With MACE-MPA-0 (machine-learned potential), we obtain for Ti7Pb4 (R-3m) a Voigt–Reuss–Hill shear modulus of 22.66 GPa, a polycrystalline Young's modulus (Hill) of 62.50 GPa, a second-order elastic constant C$_{11}$ of 120.8 GPa, a second-order elastic constant C$_{12}$ of 68.00 GPa, a second-order elastic constant C$_{13}$ of 51.24 GPa and a second-order elastic constant C$_{33}$ of 203.8 GPa.
Calculations on SrMgAg$_{5}$ (I$\bar{4}$m2) (+1% biaxial strain in the (001) plane) with r²SCAN yield a relative change in the (001) interplanar spacing of -0.685 %.
As measured, C14H12O8S4 (P-1) at ambient pressure has a volume of 11.43 Å³/atom (100 K, diffraction). With r2SCAN+D4, we obtain for C$_{14}$H$_{12}$O$_{8}$S$_{4}$ (P$\bar{1}$) (at 4.5 GPa) a V/N of 9.0 Å^3/atom.
With TPSS, we obtain for Ti$_{2}$NbVSi$_{4}$ (Pmmm) (-3% biaxial strain in the (010) plane) a near-Fermi-level density of states (DOS, window half-width ≈ 0.2 eV) of 0.465 states/eV per atom.
Calculations on NiPtAu$_{2}$Ag$_{4}$ (Pm) with PBEsol yield a near-Fermi-level density of states (DOS, window half-width ≈ 0.2 eV) of 0.472 states/eV per atom.
Calculations on Li$_{2}$SnTe$_{3}$ (Cc) with PBEsol yield a direction-averaged hole mass m$_{h}$ (harmonic mean) of 0.388 m_0 and a relative energy E$_{rel}$ (reference: Imm2 ordering) of -5.144 meV per atom.
With r²SCAN, we obtain for Ni7Pb (P-6m2) a near-Fermi-level density of states (DOS, window half-width ≈ 0.2 eV) of 1.350 states/eV per atom, a DOS spin polarization near E$_{F}$ of -73.34 % and a maximum spin magnetic moment on a single atom of 0.860 Bohr magnetons.
Calculations on PtPd$_{5}$ (P$\bar{6}$2m) with EAM (force field) yield a second-order elastic constant C$_{44}$ of 40.28 GPa, a ν$_{H}$ of 0.366, a longitudinal wave velocity of the polycrystalline aggregate of 4.423 km s⁻¹, a polycrystalline transverse sound velocity of 2.031 km s⁻¹ and a Debye temperature from elastic wave velocities of 277.9 K.
Measurements on MgGeO3 (Pbca) at ambient pressure find an optical gap of 5.68 eV (polycrystal, 295 K, diffuse reflectance). Calculations on post-perovskite MgGeO$_{3}$ (at 8 GPa) with DD-PBE0 yield a theoretical E$_{g}$ (direct) of 6.123 eV.
With HSE06, we obtain for FeIr$_{3}$ (Pm$\bar{3}$m) (on the lattice of UIr3) a second-order elastic constant C$_{44}$ of 116.3 GPa, a maximum spin magnetic moment on a single atom of 3.805 Bohr magnetons, a ν$_{H}$ of 0.256, a longitudinal wave velocity of the polycrystalline aggregate of 3.944 km s⁻¹, a polycrystalline transverse sound velocity of 2.259 km s⁻¹ and a Debye temperature from elastic wave velocities of 296.6 K.
With LAK, we obtain for MnPt$_{15}$ (Pm$\bar{3}$m) a magnetization M of 0.20 μ_B/atom.
Calculations on V4S2Te3Se3 (Pm) with rVV10 yield a near-Fermi-level density of states (DOS, window half-width ≈ 0.4 eV) of 0.528 states/eV per atom, a DOS spin polarization near E$_{F}$ of -28.64 % and a maximum spin magnetic moment on a single atom of 0.872 Bohr magnetons.
With LAK, we obtain for YNbNi2Sn2 (R3m) (remark: doubtful: it includes the strain energy of another functional's geometry) an E$_{f}$ of -0.43 eV atom⁻¹.
Calculations on SnPbCd$_{2}$Br$_{4}$I$_{4}$ (P$\bar{1}$) (+1.5% biaxial strain in the (100) plane) with r2SCAN+rVV10 yield a V/N of 36.2 Å^3/atom.
With PBEsol, we obtain for Zr4AlIn (Cm) a near-Fermi-level density of states (DOS, window half-width ≈ 0.4 eV) of 0.964 states/eV per atom and a relative energy E$_{rel}$ (reference: P$\bar{6}$m2 ordering) of -4.836 meV per atom.
With PBEsol, we obtain for I6K2RbTl3 (C2/m, No. 12) a CBM effective mass of 0.39 m_0.
With LDA, we obtain for Pt3ZrTeSe7 (P3m1) (at 2 GPa) a near-Fermi-level density of states (DOS, window half-width ≈ 0.4 eV) of 0.305 states/eV per atom.
With vdW-DF3-opt1, we obtain for HgSe$_{2}$ (Fm$\bar{3}$m) a near-Fermi-level density of states (DOS, window half-width ≈ 0.2 eV) of 0.867 states/eV per atom and an average band velocity magnitude at E$_{F}$ of 5.962 10⁵ m/s.
Calculations on ordered WSe$_{1.5}$Te$_{0.5}$ (P$\bar{6}$m2) with SCAN+rVV10 yield a CBM effective mass of 0.43 m_0.
With PBEsol, we obtain for VMnNi2 (I4/mmm) (remark: doubtful) a V/N of 11.0 Å^3/atom.
With PBEsol, we obtain for Tl4HClBr2 (P2/m) (on the lattice of Cs4HClBr2) a theoretical energy band gap of 1.79 eV.
With TM, we obtain for Cu$_{2}$CdSiTe$_{4}$ (Ama2) (remark: doubtful: it includes the strain energy of another functional's geometry) an E$_{f}$ of -0.04 eV atom⁻¹.
Experiment gives unstrained MgSe (zinc blende, F-43m) a band gap of 4.05 eV (300 K). Calculations on wurtzite MgSe (P6$_{3}$mc) (-2.25% uniaxial strain along [11-20], other dimensions held) with MN15 yield a theoretical energy band gap of 4.83 eV.
Calculations on Li$_{2}$SrGeSe$_{4}$ (I$\bar{4}$2m) (at 1 GPa) with PBEsol yield a direction-averaged hole mass m$_{h}$ (harmonic mean) of 0.557 m_0 and an optical transition energy (median) of 5.166 eV.